## Cu3SbSe3 [Pnma]
DFT (PBE) results
lattice parameter a: 8.090 Å
unit cell dimension b: 10.659 Å
c-axis length: 6.920 Å
observed: a = 7.981, b = 10.604, c = 6.834 Å (powder, X-ray diffraction, on the paper's own axes)

## CASN (CaAlSiN3) [Cc]
r2SCAN+D3 results
enthalpy of formation: -1.6 eV atom⁻¹

## iron aluminate spinel
vdW-DF3-opt2 results
isotropic shear modulus: 73.1 GPa
isotropic Young's modulus: 195 GPa
effective isotropic Poisson ratio: 0.333
elastic constant C11: 250 GPa
elastic constant C12: 166 GPa
elastic constant C13: 166 GPa
observed: shear modulus 84 GPa (hercynite spinel), Poisson's ratio 0.324 (spinel, 298 K, Hill average from single-crystal constants, ultrasonic pulse), C11 266 GPa (hercynite, spinel, single crystal, 298 K), C12 182.5 GPa (hercynite, spinel, single crystal, 298 K)

## GaV4S8 [F-43m]
rev-vdW-DF2 results
theoretical VBM–CBM gap: 0.0 eV
observed: band gap 0.26 eV (cubic lacunar spinel, single crystal, 300 K, infrared reflectivity)

## niobium pentabromide (NbBr5) [P-1]
rev-vdW-DF2 results
theoretical minimum direct band gap: 1.55 eV

## double perovskite cesium sodium iron chloride [Fm-3m]
DFT-LDA results
remark: in its own antiferromagnetic order
total magnetic moment per atom: 0.0 μB per atom

## Cs2AgBiCl6 double perovskite [Fm-3m], on the r2SCAN+rVV10 structure
mTASK results
theoretical minimum direct band gap: 3.93 eV

## NaGe3P3 [Pmc21]
AM05 results
enthalpy of formation: -0.2 eV atom⁻¹

## Co3V [P63/mmc]
vdW-DF3-opt2 results
lattice parameter a: 4.936 Å
c-axis length: 12.030 Å
observed: a = 5.032, c = 12.27 Å (diffraction)

## CoSc2 [I4/mcm]
HSE06+D3 results
lattice parameter a: 6.273 Å
c-axis length: 5.639 Å
observed: a = 6.377, c = 5.618 Å (X-ray diffraction)

## Be3Al2Si6O18 beryl
PBE0 results
lattice parameter a: 9.213 Å
c-axis length: 9.200 Å
observed: a = 9.215, c = 9.19 Å (beryl, 298 K)

## thorium(IV) nitride (Th3N4) [R-3m]
PBE0 results
theoretical VBM–CBM gap: 3.1 eV
observed: band gap 1.7 eV

## NaSi3BO8 [P-1]
DFT (PBEsol) results
enthalpy of formation: -2.7 eV atom⁻¹

## SnP2S6 [R3]
r2SCAN+D4 results
enthalpy of formation: -0.4 eV atom⁻¹

## CoBaF4 [Cmc21]
r2SCAN0 results
remark: in its own antiferromagnetic order
total magnetic moment per atom: 0.0 μB per atom

## rock-salt terbium nitride
LAK results
volume: 15 Å³ per atom
observed: volume 15.01 Å³/atom (diffraction)

## stibnite antimony trisulfide, structure relaxed with r2SCAN+rVV10
G₀W₀@HSE06 results
theoretical VBM–CBM gap: 2.0 eV
observed: band gap 1.7 eV (orthorhombic stibnite, single crystal, optical absorption)

## calcium tantalum oxynitride (CaTaO2N) [Pmc21]
r2SCAN+rVV10 results
lattice parameter a: 7.771 Å
unit cell dimension b: 5.542 Å
c-axis length: 5.648 Å

## strontium magnesium fluoride (SrMgF4) [P21], r²SCAN-relaxed geometry
CAM-B3LYP results
theoretical VBM–CBM gap: 12.3 eV

## K2SO4 [Pnma]
DFT (PBEsol) results
volume: 15 Å³ per atom
observed: volume 15.17 Å³/atom (15 K, diffraction)

## Re2P [Pnma]
MS2 results
lattice parameter a: 5.515 Å
unit cell dimension b: 2.925 Å
c-axis length: 10.005 Å
observed: a = 5.54, b = 2.939, c = 10.04 Å (diffraction, on the paper's own axes)

## Co3S4 [Fd-3m]
PBE+D3 results
remark: D3 may have made this false
lattice parameter a: 9.192 Å
observed: a = 9.401 Å (linnaeite, spinel type, 298 K, X-ray diffraction)

## alpha-AgGaO2 [R-3m]
r2SCAN+D4 results
enthalpy of formation: -1.5 eV atom⁻¹

## Cu2O(SO4) [C2/m]
DFT (PBEsol) results
remark: in its own antiferromagnetic order
total magnetic moment per atom: 0.0 μB per atom
observed: CuS0.5O2.5 (alloy, C2/m): saturation moment per atom 0.0575 μB (along b, 1.5 K, neutron diffraction)